Computed values

RbAgTiF$_{6}$ (space group P312, no. 149)
functional: r²SCAN+D3(BJ)-ATM
minimum optical phonon frequency ω$_{min}$ at the Γ point (imaginary modes negative): -31.02 cm-1
mean clamped-ion dielectric constant: 2.205
mean long-wavelength refractive index: 1.485
n$_{e}$ − n$_{o}$: -0.097

TaNbCuAl$_{3}$ (space group R3m, no. 160), uniaxially strained by +2% along [1$\bar{1}$00], zero transverse strain
functional: PET-MAD-S 1.6 (machine-learned potential)
elastic strain energy: 5.362 meV per atom
uniaxial normal stress (compression negative): 5.591 GPa

In$_{2}$GaAlAs$_{4}$ (space group I$\bar{4}$2m, no. 121), constrained to the In$_{2}$GaAlSb$_{4}$ lattice
functional: B1WC
remark: doubtful: the k-mesh, or the interpolation on it, may be too coarse
theoretical band gap: 0.3 eV

In$_{4}$N$_{2}$PSb (space group Cm, no. 8)
functional: DFT-r2SCAN
volume per atom: 22 Å³ per atom

AgTlTe (space group P$\bar{6}$m2, no. 187)
functional: MACE-MPA-0 (machine-learned potential)
volume per atom: 32 Å³ per atom
experiment: AgTlTe (Pnma): volume 27.44 Å³/atom (diffraction)

CrB-type YGe, [010]–[100] shear strain: +1.2%
functional: WC
average DOS within approximately ±0.2 eV of the Fermi level: 0.514 states/eV per atom
mean magnitude of the group velocity on the Fermi surface: 4.489 10⁵ m/s

ordered CdSe$_{0.5}$S$_{0.5}$ (space group P3m1, no. 156), (1,1) superlattice
functional: DFT-PBEsol
volume per atom: 26 Å³ per atom

MgZnGeS$_{4}$ (space group I$\bar{4}$, no. 82)
functional: DFT-HSE06
theoretical band gap: 3.5 eV

Li$_{6}$OTe$_{2}$ (space group Fm$\bar{3}$m, no. 225)
functional: DFT-PBEsol
remark: without LO-TO splitting
top zone-centre optical mode: 576 cm-1

PtPdGeSi (space group Pmn2$_{1}$, no. 31)
functional: OFR2
average DOS within approximately ±0.2 eV of the Fermi level: 0.254 states/eV per atom

CsTlSnF6 (space group P312)
functional: PET-MAD-S 1.6 (machine-learned potential)
remark: without LO-TO splitting
top zone-centre optical mode: 548 cm-1

33R-SiC (space group R3m), +1.5% biaxial strain in the (0001) plane
functional: DFT (LDA)
theoretical band gap: 2.0 eV
experiment: unstrained SiC (33R, R3m): band gap 3.0 eV